DFT results

ZrN (zirconium nitride) (space group F$\bar{4}$3m, cubic), using the NbN cell parameters by DFT (LDA) -> theoretical bandgap energy 0.0 eV [measured: unstrained ZrN (NaCl type, Fm-3m): band gap 0 eV (a metal, no gap)]
ordered GaP$_{0.5}$As$_{0.5}$ (space group P$\bar{4}$m2, tetragonal) by DFT-HSE06 -> theoretical bandgap energy 2.1 eV [measured: GaP0.5As0.5 (alloy, F-43m): band gap 2.0 eV (300 K)]
GaPO$_4$ (gallium phosphate) (space group I$\bar{4}$, tetragonal), +1.2% [110] uniaxial strain by DFT-r2SCAN -> theoretical bandgap energy 5.5 eV [measured: unstrained GaPO4 (P3121): band gap 7.1 eV]
CuTlSSe (space group Pmm2, orthorhombic) by DFT-r2SCAN -> theoretical bandgap energy 0.0 eV
Fe3Co2O5 (space group R-3m), -1.5% uniaxial strain along [0001], other dimensions held by DFT-PBEsol -> theoretical bandgap energy 0.0 eV
YBiIn$_2$O$_6$ (space group P$\bar{3}$m1, trigonal), +3% biaxial strain parallel to (0001) by HSE06@PBE -> theoretical bandgap energy 2.5 eV
Na3Cl2Br (space group P-6m2) by DFT-HSE06 -> theoretical bandgap energy 5.0 eV
Ba2Sn3 (space group Immm), +1.6% biaxial strain in the (010) plane by DFT-PBEsol -> theoretical bandgap energy 0.0 eV
Rb$_4$TiPtCl$_{12}$ (space group P$\bar{3}$m1, trigonal) by DFT-HSE06 -> theoretical bandgap energy 3.3 eV
cubic silver oxide by DFT-HSE06 -> theoretical bandgap energy 1.1 eV [measured: band gap 1.46 eV (p-type)]
TaNbP2 (space group Pc), +1.5% biaxial strain in the (001) plane, other dimensions held by DFT (LDA) -> theoretical bandgap energy 0.0 eV
InOF (indium oxyfluoride) (space group Fddd, orthorhombic), +6.75% shear deformation between [100] and [010] by HSE06@PBE -> theoretical bandgap energy 2.9 eV